Calculated properties

Ni3Co [P63/mmc], -1.2% biaxial strain in the (0001) plane by r2SCAN -> net spin moment 1.0 μB per atom; vs measured: unstrained Co0.25Ni0.75 (alloy, fcc, Fm-3m): saturation moment per atom 0.876 μB (298 K)
LaMnGe [Pmmn], spins up-up-down-down by r²SCAN+SOC -> net spin moment 0.0 μB per atom
ScVCr2O6 [R3] by BLYP (remark: not the ground state) -> net spin moment 0.8 μB per atom
V4Fe5Ge [P4/mmm] by r2SCAN (remark: doubtful) -> net spin moment 0.5 μB per atom
tetragonal NiPtAuZn [#123], spins ferromagnetic by AM05 -> net spin moment 0.1 μB per atom
K2MnBr4 [I4/mmm] by HSE06 (remark: not the ground state) -> net spin moment 0.7 μB per atom
monoclinic ordered CrZr₀.₅Ti₀.₅N₂ [#12], spins up-up-down by LDA -> net spin moment 0.1 μB per atom
Heusler MnCo₂Si [#225] by PBEsol -> net spin moment 1.2 μB per atom; vs measured: saturation moment per atom 1.195 μB (single crystal, 5 K, SQUID magnetometry)
rhombohedral EuHg [#166] by PBEsol -> net spin moment 3.7 μB per atom
tetragonal BaLaMn₂S₅ [#123] by r2SCAN -> net spin moment 1.0 μB per atom
tetragonal Co₄AgRu₅ [#123], -1% uniaxial strain along [100] by PBEsol (remark: doubtful) -> net spin moment 0.4 μB per atom
orthorhombic KVWO₆ [#46] by r2SCAN -> net spin moment 0.0 μB per atom
cubic CoNi₃Se₄ [#215], -1.5% biaxial strain in the (110) plane by LDA -> net spin moment 0.1 μB per atom
Hf2FeCoNi2GaAl [Pmm2] by r2SCAN -> net spin moment 0.4 μB per atom
L10 PtMn by WC -> net spin moment 0.0 μB per atom
triclinic Fe₂P₂N₃Br₃ [#1] by rVV10 -> net spin moment 0.0 μB per atom
cubic ErOs₂ [#227] by PBEsol+U -> net spin moment 1.0 μB per atom; vs measured: ErOs2 (P63/mmc): saturation moment per atom 1.77 μB
Sc4ZrFe5 [P4/mmm], at 2 GPa by r²SCAN+rVV10 -> net spin moment 0.7 μB per atom
tetragonal CrPd₉Ag₂ [#123], spins ferromagnetic by MVS (remark: doubtful) -> net spin moment 0.3 μB per atom
orthorhombic Ti₃MoAlCo [#38] by MS-PBEl -> net spin moment 0.1 μB per atom
cubic TiCrIrZn [#216], spins parallel by AM05 -> net spin moment 0.7 μB per atom
MnCo4Al2In [Pmmm] by AM05 -> net spin moment 0.6 μB per atom
CrRuFe2P4 [Pm] by r2SCAN (remark: doubtful) -> net spin moment 0.3 μB per atom
rhombohedral ordered VSe₁.₅Te₀.₅ [#160], on the lattice of Mo2Se3Te by HSE06 -> net spin moment 0.4 μB per atom
rhombohedral Y₃TiO₆ [#146] by PBEsol -> net spin moment 0.1 μB per atom
Ni2V2O7 [C2/c] by WC (remark: not the ground state) -> net spin moment 0.4 μB per atom
MnReB8 [P2/m] by HSEsol -> net spin moment 0.1 μB per atom
Ag2MnI6 [Fm-3m] by HSE06 -> net spin moment 0.3 μB per atom
tetragonal MnFe₃Pt [#107] by vdW-DF-C09 -> net spin moment 2.1 μB per atom
tetragonal V₅Ru₄Pt [#123], on the lattice of V5Ru4Co by r2SCAN -> net spin moment 0.6 μB per atom
L21 FeCo₂Ga, +1.6% biaxial strain in the (001) plane by r²SCAN+SOC -> net spin moment 1.3 μB per atom; vs measured: unstrained FeCo2Ga (Fm-3m): saturation moment per atom 1.292 μB
monoclinic FeAu₂Ag₆ [#12] by r2SCAN -> net spin moment 0.4 μB per atom